{"compound": "WS2", "space_group": "#194", "system": "-1.5% (0001) biaxial strain", "method": "PBE+D3(BJ)", "lowest zone-center optical phonon frequency (negative if imaginary) [cm-1]": 30.70, "mean electronic dielectric constant ε∞": 11.53, "static refractive index n(0) averaged over directions": 3.395, "linear birefringence (e-ray index minus o-ray index)": -1.104, "experiment": "WS2 (P63/mmc): size of the birefringence = 1.31 (roughly, optically negative, for light of 1,550 nm, by spectroscopic ellipsometry, on exfoliated multilayer flakes); unstrained WS2 (3R, R3m): electronic permittivity = 6.8 (along c, 77 K, derived from reflectance at 0.83 um, liquid-nitrogen temperature); unstrained WS2 (layered, uniaxial, P63/mmc): refractive index = 2.44 (at 1550 nm, along c, spectroscopic ellipsometry)"}
{"compound": "HfTa3C4", "space_group": "Pm-3m", "method": "DFT-PBE", "bulk elastic modulus [GPa]": 306}
{"compound": "MoCo2Al", "space_group": "#123", "method": "DFT-PBEsol", "remark": "doubtful", "maximum spin magnetic moment on a single atom [Bohr magnetons]": 0.162}
{"compound": "α-Si3N4", "space_group": "P31c", "system": "+1.6% uniaxial strain along [0001]", "method": "GFN1-xTB (tight binding)", "volume [Å3/atom]": 11.5, "experiment": "unstrained Si3N4 (P31c): volume = 10.49 Å³/atom (diffraction)"}
{"compound": "In2AlAs2Sb", "space_group": "P3m1", "system": "at 3 GPa", "method": "DFT-r2SCAN", "remark": "without LO-TO splitting", "top zone-centre optical mode [cm-1]": 335}
{"compound": "ordered InSe0.5S0.5", "space_group": "#187", "method": "MACE-MPA-0+D3(BJ) (machine-learned potential)", "formation enthalpy [eV per atom]": -0.55}
{"compound": "NaY2FeO6", "space_group": "#148", "method": "DFT (LDA)", "CBM effective mass [mₑ]": 1.49}
{"compound": "zinc-blende ZnSe", "space_group": "F-43m", "system": "-4.5% biaxial strain in the (001) plane", "method": "PET-MAD-S 1.6 (machine-learned potential)", "volume [Å3/atom]": 21.8, "experiment": "unstrained ZnSe (F-43m): volume = 22.76 Å³/atom (diffraction)"}
{"compound": "ordered In0.6Ga0.4P0.8As0.2", "space_group": "#160", "system": "-0.75% [0001] uniaxial strain", "method": "SevenNet-0 (machine-learned potential)", "E_strained − E_unstrained [meV atom⁻¹]": 0.335, "longitudinal stress in uniaxial tension (+) or compression (−) [GPa]": -0.582}
{"compound": "ordered AlSe0.5S0.5", "space_group": "#164", "method": "GW (G₀W₀@PBE)", "theoretical VBM–CBM gap [eV]": 2.12}
{"compound": "Li2Ni3SbO8", "space_group": "#166", "system": "+4.5% (0001) biaxial strain", "method": "MACE-MPA-0 (machine-learned potential)", "E_strained − E_unstrained [meV atom⁻¹]": 27.01, "mean in-plane stress σ∥ (positive = tensile) [GPa]": 8.737}
{"compound": "ordered CoGe0.5Si0.5", "space_group": "#31", "system": "with the lattice vectors of Pt2GeSi", "method": "revPBE", "average DOS within approximately ±0.2 eV of the Fermi level [states/eV per atom]": 0.877}
{"compound": "Cd2AsCl", "space_group": "#156", "method": "PBE+D3(BJ)", "remark": "doubtful", "elastic constant C13 [GPa]": 18.67, "elastic constant C33 [GPa]": 31.30, "elastic constant C44 [GPa]": 6.20}
{"compound": "RhCo", "space_group": "R-3m", "system": "at 3 GPa", "method": "DFT-PBE", "net magnetic moment μ [μ_B/atom]": 1.06}
{"compound": "ordered W0.5Mo0.5Al5", "space_group": "#149", "method": "DFT-r2SCAN", "volume [Å3/atom]": 15.1}
{"compound": "Ag2NiFeF7", "space_group": "#74", "method": "PBE+U", "maximum spin magnetic moment on a single atom [Bohr magnetons]": 4.420}
{"compound": "ordered In0.5Ga0.5P", "space_group": "#156", "system": "-1% [0001] uniaxial strain", "method": "CHGNet 0.3.0 (machine-learned potential)", "E_strained − E_unstrained [meV atom⁻¹]": 0.362, "longitudinal stress in uniaxial tension (+) or compression (−) [GPa]": -0.456}
{"compound": "KSbSe2", "space_group": "P2/c", "method": "PET-MAD-S 1.6 (machine-learned potential)", "formation enthalpy [eV per atom]": -0.83}
{"compound": "half-Heusler LuPtBi", "method": "LAK", "remark": "doubtful", "average DOS within approximately ±0.2 eV of the Fermi level [states/eV per atom]": 0.061}
{"compound": "Pb3ZrTi2O9", "space_group": "#99", "system": "+1.5% (001) biaxial strain", "method": "DFT-PBE", "harmonic mean of the directional hole effective masses [mₑ]": 0.579, "E_strained − E_unstrained [meV atom⁻¹]": 1.954, "mean in-plane stress σ∥ (positive = tensile) [GPa]": 1.129}
{"compound": "Sn3Se4Te2", "space_group": "#164", "method": "rev-vdW-DF2", "volume [Å3/atom]": 28.1}
{"compound": "Mo3ReS8", "space_group": "#25", "system": "-3% (010) biaxial strain", "method": "rev-vdW-DF2", "volume [Å3/atom]": 17.0}
{"compound": "PrCoInSn3", "space_group": "#65", "method": "DFT-PBE", "formation enthalpy [eV per atom]": -0.29}
{"compound": "AuInMn3O8", "space_group": "Cm", "method": "DFT-PBEsol", "volume [Å3/atom]": 11.0}